* Sr2ZrMnO6 (strontium zirconium manganese oxide) (Fm-3m, No. 225): SCAN (remark: not the ground state; doubtful: it includes the strain energy of another functional's geometry) formation energy -3.20 eV/atom
* YPdGa2 intermetallic (R-3m, No. 166): rSCAN (remark: doubtful: it includes the strain energy of another functional's geometry) formation energy -0.80 eV/atom
* NbPtZn (P-6m2): DFT-LDA formation energy -0.52 eV/atom
* Mg2HgZn3Te6 (magnesium mercury zinc telluride) (P3m1, No. 156): r2SCAN meta-GGA formation energy -0.65 eV/atom
* ε-Cu3Sn (Pmmn): optB86b-vdW (remark: doubtful: it includes the strain energy of another functional's geometry) formation energy -0.01 eV/atom [experimental value: formation enthalpy -32.8 kJ/mol, or -0.085 eV/atom (orthorhombic Cu3Ti type)]
* ordered K3Au2Br0.5Cl0.5 (I4/mmm, No. 139): MACE-MPA-0 (machine-learned potential) formation energy -0.82 eV/atom
* Hf3S (hafnium sulfide) (R-3c, No. 167): GGA-PBEsol formation energy -0.69 eV/atom
* ordered Mg0.75Zn0.25O (I4/mmm, No. 139): RPA@r2SCAN formation energy -2.71 eV/atom
* AlGa3O4 (C2): SevenNet-0 (machine-learned potential) formation energy -1.70 eV/atom
* Sr4O3 (strontium oxide) (P-43m, No. 215): r2SCAN meta-GGA formation energy -2.34 eV/atom
* VPt2 (Cmcm): r2SCAN meta-GGA formation energy -0.54 eV/atom [experimental value: VPt2 (Immm): formation enthalpy -111.6 kJ/mol (direct synthesis calorimetry at 1473 K)]
* ordered Mg0.6Zn0.4Se0.4Te0.6 (R3m, No. 160): HSE06 hybrid DFT formation energy -0.96 eV/atom
* TaMo2SiC4 (P3m1, No. 156): SevenNet-l3i5 (machine-learned potential) (remark: doubtful: it relaxed to a cell whose proportions differ from the given one's by over 8%) formation energy 0.15 eV/atom
* Sr2LaTaO6 (strontium lanthanum tantalum oxide) (R-3, No. 148): GGA-PBEsol formation energy -3.15 eV/atom
* Pt2Zn2Ga intermetallic (P-3m1, No. 164): GGA-PBEsol formation energy -0.46 eV/atom
* RbTl2TaO4 (rubidium thallium tantalum oxide) (Cm, No. 8): DFT-LDA (remark: doubtful: it includes the strain energy of another functional's geometry) formation energy -2.00 eV/atom